Calculated properties

r²SCAN run on ZrSn2Se4 (space group Pbam) finished: mean atomic volume = 30.3 Å³ per atom
r²SCAN+rVV10 run on LuCuZnTe3 (space group R3m) finished: mean atomic volume = 27.3 Å³ per atom
r²SCAN run on NaLa3Al6Th4Si6O10 (space group R3m) finished: mean atomic volume = 18.2 Å³ per atom
HSE06+D3 run on ZrCl2 (space group P63/mmc) finished: mean atomic volume = 20.4 Å³ per atom [observed: ZrCl2 (R3m): volume = 21.33 Å³/atom (diffraction)]
r²SCANh run on Bi2O3 (space group C2/m) finished: mean atomic volume = 15.8 Å³ per atom [observed: Bi2O3 (P-421c): volume = 16.91 Å³/atom (diffraction)]
r²SCANh run on HgAlAsTe (space group Pmm2) finished: mean atomic volume = 28.5 Å³ per atom
r²SCAN run on AlMoReO6 (space group P42nm) finished: mean atomic volume = 10.1 Å³ per atom
r²SCAN run on ZnIn3SnP5 (space group C222) finished: mean atomic volume = 24.5 Å³ per atom
r²SCAN run on Ru8Ga4Sn9 (space group C2/c) finished: mean atomic volume = 17.6 Å³ per atom
vdW-DF3-opt2 run on CsMgInS3 (space group Cmcm) finished: mean atomic volume = 26.9 Å³ per atom
r²SCAN+rVV10 run on CaSc3Ge4Te4 (space group P4mm) finished: mean atomic volume = 23.2 Å³ per atom
r²SCAN+D4 run on GeSe (space group Pca21) finished: mean atomic volume = 23.8 Å³ per atom [observed: GeSe (Pnma): volume = 22.91 Å³/atom (diffraction)]
r²SCAN run on rhombohedral perovskite BaCeO3 finished: mean atomic volume = 17.2 Å³ per atom [observed: volume = 17.32 Å³/atom (diffraction)]
r²SCAN+rVV10 run on KBaPrTeS2 (space group Cmcm) finished: mean atomic volume = 32.0 Å³ per atom
r²SCAN+rVV10 run on Ba2OSe (space group P4/nmm) finished: mean atomic volume = 29.1 Å³ per atom
GGA-PBEsol run on Rh7Ag2In8 (space group I4/mmm) finished: mean atomic volume = 16.6 Å³ per atom
r²SCAN run on Cr5Ge3 (space group I4/mcm) finished: mean atomic volume = 14.7 Å³ per atom
r²SCAN+rVV10 run on Ba3CdTe5 (space group P63/m) finished: mean atomic volume = 35.8 Å³ per atom
GGA-PBEsol run on Li5Ga2Al2 (space group P-3m1) finished: mean atomic volume = 15.2 Å³ per atom
r²SCAN run on NaZn13 (space group Fm-3c) finished: mean atomic volume = 15.7 Å³ per atom [observed: volume = 16.55 Å³/atom (diffraction)]
r²SCAN run on Dy3O4F (space group R-3m) finished: mean atomic volume = 13.3 Å³ per atom
HSE06+D3 run on MgGe4Se2 (space group R-3m) finished: mean atomic volume = 22.5 Å³ per atom
r²SCAN+rVV10 run on HfTeS (space group P2/m) finished: mean atomic volume = 26.9 Å³ per atom
r²SCAN+rVV10 run on pyrite-type RhTe2 finished: mean atomic volume = 22.6 Å³ per atom [observed: volume = 22.27 Å³/atom (diffraction)]
HSE06+D3 run on (SF3)(BF4) (space group P213) finished: mean atomic volume = 15.1 Å³ per atom [observed: (SF3)(BF4) (Pnma): volume = 13.77 Å³/atom (diffraction)]
r²SCAN run on Ca2Hg11Pb5 (space group P-62m) finished: mean atomic volume = 27.0 Å³ per atom
r²SCAN run on AgBi2InS5 (space group C2/m) finished: mean atomic volume = 23.8 Å³ per atom
r²SCAN run on ZnSc9N10 (space group P4/m) finished: mean atomic volume = 11.3 Å³ per atom
HSE06+D3 run on CuAsTeSe (space group Pnma) finished: mean atomic volume = 23.1 Å³ per atom
r²SCAN run on In5SnO6(OH)6 (space group P1) finished: mean atomic volume = 10.2 Å³ per atom
HSE run on Sr3Ca2LuAlSn5O18 (space group P21/m) finished: mean atomic volume = 12.2 Å³ per atom
r²SCAN run on Rh2Sb (space group Fm-3m) finished: mean atomic volume = 18.0 Å³ per atom [observed: Rh2Sb (Pnma): volume = 15.89 Å³/atom (diffraction)]